Simulation summary

At the r2SCAN level, the (100) surface of ZrV2B2 in I4/mmm (6.8 Å film) shows a work function Φ of 4.18 eV. According to r2SCAN, a (112̄0) slab of Y₂PdSe in #166 (film 3.9 angstroms in thickness) has a work function Φ of 3.43 eV. At the HSEsol level, a sheet of ZrSnS2Te2 in Pm (2 layers) (remark: doubtful) shows a work function Φ of 5.68 eV. At the HSE12s level, a (100) film of TlCu3Se2 (about 14 Å thick, with Te for the outermost Se) (remark: doubtful: this k-mesh is coarse for a metal) shows a work function Φ of 3.93 eV. At the PBEsol level, a (110)-oriented film of Ba₃Ag₅ (slab thickness of about 9 Å) shows a work function Φ of 2.65 eV. According to PBEsol, the (101) surface of FeIr5In4 in P4/mmm (11.9 Å film) has a work function Φ of 4.42 eV. At the PBEsol level, the (010) surface of Au4Al in Cmmm (9.7 Å film) shows a work function Φ of 5.12 eV. At the HSE06 level, the (100) surface of NbMo2Al8 in C2/m (9.1 Å film) shows a work function Φ of 3.73 eV. According to PBEsol, a (010) slab of PbSnS₂ in #12 (film 10.3 angstroms in thickness) (remark: doubtful) has a work function Φ of 4.08 eV. When Sn0.5Pb0.5S (alloy, orthorhombic layered (SnS type), Pnma) is measured, the work function is 4.2 eV (film, (100) face, UPS). At the HSE06 level, a (100) film of HfZrMo (about 8 Å thick, with Sc for the outermost Zr) shows a work function Φ of 3.09 eV. According to r2SCAN+SOC, a (100) slab of Rh₂Ge in #62 (film 10.8 angstroms in thickness) has a work function Φ of 4.56 eV. According to PBEsol, a (110) slab of IrCo₂Al in #123 (film 7.4 angstroms in thickness) has a work function Φ of 5.02 eV. According to r2SCAN+SOC, the (100) surface of La4RuIr in Cmmm (14.1 Å film) has a work function Φ of 2.62 eV. According to LDA, a (010) slab of TiTa₂Mo in #71 (film 6.9 angstroms in thickness) has a work function Φ of 4.89 eV. According to HSE06, a (100) slab of Ti₂TaW₂Mo₄ in #12 (film 12.7 angstroms in thickness) has a work function Φ of 4.23 eV. At the r2SCAN level, a (001) slab of YbB₁₂ in #225 (film 11.2 angstroms in thickness) shows a work function Φ of 5.15 eV. Experiment gives YbB12 (phase not stated) a work function of 4.2 eV (compact sample, effective value at 1900 K, thermionic emission). At the HSE06 level, a (001) film of CsF2 (about 11 Å thick, with Br for the outermost F) shows a work function Φ of 5.41 eV. According to TM, a (101̄1) slab of Pd₃S₂ in #155 (film 13.1 angstroms in thickness) has a work function Φ of 4.83 eV. At the PBEsol level, a (101) slab of Y₄Ag in #139 (film 6.9 angstroms in thickness) shows a work function Φ of 2.91 eV. According to PBEsol, a (100) slab of NdRh₂Ge₂ in #139 (film 4.1 angstroms in thickness) has a work function Φ of 4.11 eV. At the LDA level, a (001) slab of Ti₂Mo in #139 (film 18.9 angstroms in thickness) shows a work function Φ of 3.68 eV. At the LDA level, a (010) slab of CaIrO₄ in #14 (film 10.3 angstroms in thickness) (remark: doubtful) shows a work function Φ of 5.29 eV. According to r2SCAN+SOC, the (100) surface of Cu5Sn in Cmmm (7.6 Å film) has a work function Φ of 4.45 eV. According to HSE06, a (010) slab of Zr₆IrCu₅ in #65 (film 20.4 angstroms in thickness) has a work function Φ of 3.70 eV. According to HSE06, Sb substituting for S (site 3 of 9) in a sheet of Hf3Zr2S9Te (1 in 18) (remark: doubtful) has a work function Φ of 5.73 eV. At the PBEsol level, the (10-10) surface of YNi4GaAl2 in R-3m (4.6 Å film) shows a work function Φ of 4.05 eV. At the PBEsol level, a (110) slab of HfZr₄C₄N in #139 (film 7.0 angstroms in thickness) shows a work function Φ of 3.51 eV. At the HSE06 level, the (10-10) surface of Ag2CrO2 in P-3m1 (5.0 Å film) shows a work function Φ of 4.96 eV. According to PBEsol, a (010) slab of Nb₂TiC₃ in #12 (film 9.3 angstroms in thickness) has a work function Φ of 3.86 eV. According to LDA, the (110) surface of ZnGa4Al5 in P2/m (8.1 Å film) has a work function Φ of 4.41 eV. At the HSE06+D3(BJ) level, a two-dimensional structure of Hf₂VSe₃Te₃ in #8 (thickness 1 layer) (remark: doubtful: this k-mesh is coarse for a metal) shows a work function Φ of 5.63 eV. At the PBEsol level, a (101) slab of Zr₄CuAs in #124 (film 8.3 angstroms in thickness) shows a work function Φ of 3.59 eV.